Calculated properties

Sn₆SiO₈ [P6₃mc], +1% strain applied along the [0001] axis by PBE → volume 19 Å³ per atom; vs measured: unstrained Sn6SiO8 (P63mc): volume = 18.77 Å³/atom (diffraction)